{"formula": "Co3Ga2Ge2", "sg": "Immm", "xc": "PBEsol+DMFT at 600 K with a fixed double counting, paramagnetic", "PM-state E_gap (DMFT) [eV]": 0.0, "m*/m_band (DMFT)": 1.44, "DMFT electronic specific heat coefficient per formula unit [mJ/(mol K²)]": 13.0, "maximum DMFT instantaneous local moment √⟨m_z²⟩ [Bohr magnetons]": 1.38, "largest long-lived local moment along one axis in paramagnetic DMFT [Bohr magnetons]": 0.24}
{"formula": "LiCu3Si", "sg": "R3m", "xc": "r2SCAN meta-GGA", "cell volume per atom [A^3/atom]": 11.6}
{"formula": "LaMgNi4", "sg": "F-43m", "xc": "r2SCAN meta-GGA", "shear elastic modulus [GPa]": 48, "elastic modulus [GPa]": 127}
{"formula": "InO(OH)", "sg": "Pmn2_1", "xc": "the RPA on the volume (on r2SCAN's orbitals)", "V0 (RPA) [A^3/atom]": 10.03, "experiment": "volume = 9.80 Å³/atom (diffraction)"}
{"formula": "rock-salt AgF", "sg": "Fm-3m", "xc": "HSE06 hybrid DFT", "calculated VBM–CBM gap [eV]": 1.36, "experiment": "band gap = 2.8 eV (4.8 K)"}
{"formula": "BaPb", "sg": "Cmcm", "xc": "r2SCAN meta-GGA", "cell volume per atom [A^3/atom]": 41.8}
{"formula": "AgCdInS3", "sg": "Cm", "xc": "r2SCAN+rVV10", "bulk modulus B0 [GPa]": 62}
{"formula": "Pb4SnSe5", "sg": "R-3m", "xc": "r2SCAN+rVV10", "cell volume per atom [A^3/atom]": 28.5}
{"formula": "scheelite-type CaSeO4", "xc": "r2SCAN+rVV10", "density [g cm⁻³]": 4.15, "energy above the lowest-energy combination of other phases [meV per atom]": -124, "cohesive energy per atom [eV per atom]": 4.60, "experiment": "density = 3.93 g/cm³ (tetragonal)"}
{"formula": "LiGaSe2", "sg": "Pna21", "xc": "r2SCAN meta-GGA", "reaction energy for release of solid selenium [eV per Se atom]": 1.39, "first-step mass loss due to Se release [%]": 50.5}
{"formula": "Sr3Co2O6", "sg": "R-3c", "xc": "HSE06 hybrid DFT", "cell volume per atom [A^3/atom]": 12.6}
{"formula": "CaSc4O6", "sg": "C2/m", "xc": "r2SCAN meta-GGA", "E_f [eV per atom]": -3.39}